Simulation summary

According to PBE0, strontianite (strontium carbonate) (space group Pnma) has a volume per atom of 13.1 Å³/atom. In experiments on it, the volume is 12.76 Å³/atom (diffraction).